First-principles data

* epsilon-CoSi: r²SCAN B<sub>0</sub> 249 GPa [experiment: bulk modulus = 207 GPa]
* cubic ILi: revPBE+D3 B<sub>0</sub> 26 GPa [experiment: bulk modulus = 16.83 GPa (Murnaghan equation fit, piston displacement)]
* otavite (CCdO<sub>3</sub>) [R-3c, rhombohedral]: LDA, Reuss's bound, as under hydrostatic pressure B<sub>0</sub> 109 GPa [experiment: bulk modulus = 97 GPa (calcite structure, powder, 300 K, high-pressure energy-dispersive XRD)]
* Tl3AsSe3 [R3m]: revPBE, Reuss's bound, as under hydrostatic pressure (remark: it relaxed far from the starting structure) B<sub>0</sub> 2 GPa
* CoF<sub>2</sub> [P4<sub>2</sub>/mnm, tetragonal]: rev-vdW-DF2 B<sub>0</sub> 110 GPa [experiment: bulk modulus = 102 GPa]
* CsCl-type BrTl [Pm-3m, cubic]: rev-vdW-DF2 B<sub>0</sub> 24 GPa [experiment: bulk modulus = 21.6 GPa]
* AlO<sub>3</sub>Sc perovskite [Pnma, orthorhombic]: PBE+D3 B<sub>0</sub> 215 GPa [experiment: bulk modulus = 218 GPa (isothermal equation of state from diffraction to 5.2 GPa)]
* kosmochlor (CrNaO<sub>6</sub>Si<sub>2</sub>): LDA B<sub>0</sub> 130 GPa [experiment: bulk modulus = 127.5 GPa (single crystal, single-crystal X-ray P-V data to 9.28 GPa)]
* Ni<sub>2</sub>OTi<sub>4</sub> [Fd-3m, cubic]: HSE06+D3 B<sub>0</sub> 207 GPa
* Al [Fm-3m]: BLYP B<sub>0</sub> 55 GPa [experiment: bulk modulus = 70 GPa (typical value)]
* H<sub>4</sub>Mg<sub>10</sub>O<sub>18</sub>Si<sub>3</sub> [Pnn2, orthorhombic]: HSEsol B<sub>0</sub> 157 GPa [experiment: H4Mg10O18Si3 (superhydrous phase B, Pnnm): bulk modulus = 132.2 GPa (300 K, Birch-Murnaghan fit, pressure derivative fixed at 5.8, in situ X-ray diffraction)]
* Li2GeO3 [Cmc21]: LDA B<sub>0</sub> 81 GPa